{"compound": "PdTeSe", "space_group": "P3m1", "system": "neutral Pd-on-Se antisite, 27-atom cell, from the pure elements", "method": "DFT (PBE)", "remark": "doubtful", "E_f [eV]": 0.31}
{"compound": "antimony selenide", "space_group": "No. 62", "system": "freestanding sheet, 1-layer-thick film", "method": "PET-OMAD-S+D3(BJ) (machine-learned potential)", "energy of cleavage [J m-2]": 0.90}
{"compound": "rutile-type calcium bromide", "space_group": "No. 136", "method": "DFT (PBE)", "formation energy per atom [eV per atom]": -2.14, "experiment": "CaBr2 (Pnnm): formation enthalpy -682.8 kJ/mol"}
{"compound": "Al4As2PSb", "space_group": "No. 160", "system": "(11-20) facet, 10.2 Å slab", "method": "revTPSS", "IP [eV]": 5.07}
{"compound": "gallium aluminum arsenide (GaAlAs2)", "space_group": "No. 160", "system": "(11-20) facet, 6.0 Å slab", "method": "BLYP", "electron affinity χ [eV]": 4.37}
{"compound": "Ge2PbSi", "space_group": "No. 160", "system": "(11-20) facet, 4.2 Å slab", "method": "DFT (PBEsol)", "surface energy per unit area [J m-2]": 0.64}
{"compound": "Pb2SSe", "space_group": "No. 129", "system": "(100) facet, 8.6 Å slab", "method": "WC", "remark": "doubtful: it includes the strain energy of another functional's geometry", "surface energy per unit area [J m-2]": 0.44}
{"compound": "titanium vanadium silicide (TiVSi4)", "space_group": "No. 38", "system": "(010) facet, 6.9 Å slab", "method": "DFT (PBEsol)", "surface energy per unit area [J m-2]": 2.02}
{"compound": "Al8As3PSb4", "space_group": "No. 119", "method": "DFT (PBEsol)", "ρ_calc [g/cc]": 3.881, "mean NN distance [angstrom]": 2.507, "lattice parameter along the a axis [angstrom]": 8.335, "length of lattice vector c [angstrom]": 11.81, "average distance d_avg from As to the 4 nearest atoms [angstrom]": 2.497, "average distance d_avg from P to the 4 nearest atoms [angstrom]": 2.438}
{"compound": "magnesium silicide", "system": "(111)-oriented film, thickness ~15 Å, Be replacing the outermost Mg atoms", "method": "DFT (PBEsol)", "electron affinity χ [eV]": 4.58}
{"compound": "HfZr7C3N5", "space_group": "Cm", "method": "PET-OMat-S (machine-learned potential)", "isotropic shear modulus μ (Hill approximation) [GPa]": 153.5, "E_Hill [GPa]": 377.9, "highest zone-center phonon frequency of the computed cell [cm^-1]": 625.3, "ΔH_mix relative to HfZr7N8 (C2/m) and HfZr7C8 (C2/m) [meV atom⁻¹]": -43.54, "Hill-averaged Poisson ratio": 0.231, "polycrystalline longitudinal elastic wave velocity vl [km/s]": 7.542}
{"compound": "yttrium scandium boride (YSc3B8)", "space_group": "No. 191", "method": "r2SCAN meta-GGA", "volume per atom [Å3/atom]": 10.6}
{"compound": "TaWMoAsP2", "space_group": "Cm", "method": "DFT-LDA", "ρ_calc [g/cc]": 11.02, "mean NN distance [angstrom]": 2.471, "lattice parameter along the a axis [angstrom]": 6.505, "lattice parameter b [angstrom]": 6.507, "length of lattice vector c [angstrom]": 8.663, "∠(a, c) of the conventional cell [degrees]": 100.8}
{"compound": "L21 Au2InLu", "system": "Al_{In} center, dopant: Al, 25%", "method": "rSCAN", "DOS near EF (about ±0.4 eV) [states/eV per atom]": 0.346}
{"compound": "GST124", "space_group": "No. 160", "system": "V_{Sb}[0] center (site 2 of 2), 28-atom host supercell", "method": "r2SCAN+rVV10", "average displacement of first-nearest-neighbor atoms away from the defect site [angstrom]": -0.048, "largest host-atom relaxation distance [angstrom]": 0.428}
{"compound": "Mo-Pb compound MoPb2", "space_group": "No. 180", "system": "(0001) facet, 5.0 Å slab", "method": "DFT-LDA", "calculated VBM–CBM gap [eV]": 0.00}
{"compound": "zinc-blende indium nitride", "system": "(110) facet, 7.1 Å slab", "method": "DFT (PBEsol)", "electron affinity χ [eV]": 4.71, "experiment": "InN (P63mc): electron affinity 5.8 eV (approximate value)"}
{"compound": "CdAs2", "space_group": "I4122", "system": "neutral Cd interstitial, 24-atom cell, As-rich", "method": "r2SCAN meta-GGA", "E_f [eV]": 1.69}
{"compound": "antifluorite potassium oxide", "space_group": "No. 225", "system": "(110) facet, 6.7 Å slab", "method": "HSE06 hybrid DFT", "IP [eV]": 3.26}
{"compound": "copper tin oxide (CuSnO2)", "space_group": "No. 99", "system": "freestanding sheet, 2 layers thick", "method": "rev-vdW-DF2", "remark": "doubtful", "DOS near EF (about ±0.2 eV) [states/eV per atom]": 0.289}
{"compound": "Ti-Nb-Mo compound TiNbMo2", "space_group": "No. 44", "method": "DFT (PBEsol)", "remark": "doubtful: it includes the strain energy of another functional's geometry", "formation energy per atom [eV per atom]": -0.13}
{"compound": "L21 AlNbRu2", "method": "r2SCAN meta-GGA", "lattice parameter along the a axis [angstrom]": 6.155, "ρ_calc [g/cc]": 9.171, "mean NN distance [angstrom]": 2.665, "shortest nearest-neighbor distance [angstrom]": 2.665, "experiment": "a = 6.135 Å (diffraction)"}
{"compound": "indium gallium antimonide (InGa2Sb3)", "space_group": "No. 119", "system": "(100) facet, 8.8 Å slab", "method": "DFT (PBEsol)", "surface energy per unit area [J m-2]": 0.51}
{"compound": "rubidium potassium hydride (RbKH2)", "space_group": "No. 166", "system": "(11-20) facet, 6.2 Å slab", "method": "HSE06+D3(BJ)", "calculated lowest direct bandgap [eV]": 3.063}
{"compound": "Cd4S3Se3Zn2", "space_group": "No. 156", "system": "P_{S} center (site 2 of 3), site fraction 1/9", "method": "PET-OMAD-S (machine-learned potential)", "ΔE_sub [eV]": 2.04}
{"compound": "HgMg4ZnS4Se2", "space_group": "Cm", "method": "PW91", "CBM effective mass [m0]": 0.21}
{"compound": "sodium lithium magnesium fluoride (NaLiMg2F6)", "space_group": "No. 38", "method": "DFT (PBEsol)", "remark": "doubtful: the cell and its end members may not have kept one structure", "ΔH_mix relative to NaMgF3 (Cmcm) and LiMgF3 (Cmcm) [meV atom⁻¹]": 6.055}
{"compound": "Hf2SSeTe2", "space_group": "No. 156", "system": "Nb_{Hf} center (site 2 of 4), site fraction 1/12", "method": "PBE+D3(BJ)", "DOS near EF (about ±0.4 eV) [states/eV per atom]": 0.280}
{"compound": "rock-salt RbH", "space_group": "Fm-3m", "method": "DFT (PBE)", "volume per atom [Å3/atom]": 26.2, "experiment": "volume 27.50 Å³/atom (diffraction)"}
{"compound": "Br4ClI3In4Tl4", "space_group": "No. 107", "method": "MACE-MPA-0 (machine-learned potential)", "formation energy per atom [eV per atom]": -0.80}
{"compound": "magnesium zinc telluride (MgZnTe2)", "space_group": "No. 160", "system": "Ga_{Zn} center (site 1 of 2), site fraction 1/8", "method": "PET-OMat-S (machine-learned potential)", "ΔE_sub [eV]": 0.77}
{"compound": "tin monoxide", "space_group": "No. 31", "system": "freestanding sheet, 2 layers thick", "method": "PET-OMat-S+D3(BJ) (machine-learned potential)", "energy of cleavage [J m-2]": 0.41}